First-principles data

Formula, Space group, System, Functional, Cell volume per atom [Å^3/atom], observed
Mg3Zn3S2TeSe3, Cm, -, PET-MAD-S 1.6 (machine-learned potential), 24, -
nickel zinc silicide (NiZnSi), Imma, -, PET-OMat-S (machine-learned potential), 14, -
Zn4Sn3GeN8, P1, -, HSE06, 13, -
ordered Mg0.25Zn0.75Te, Pmm2, -, PET-OMat-S (machine-learned potential), 31, -
intermetallic HfPtPdAg, I-4m2, -, PBEsol, 16, -
GaCl2I, P-1, under 1 GPa pressure, r²SCAN+D3(BJ), 30, -
divanadium carbide, R-3m, -, HSE06, 11, V2C (Pbcn): volume = 10.99 Å³/atom (diffraction)
magnesium yttrium gallium silicide (Mg2Y6Ga3Si), I4mm, -, HSE12+SOC, 24, -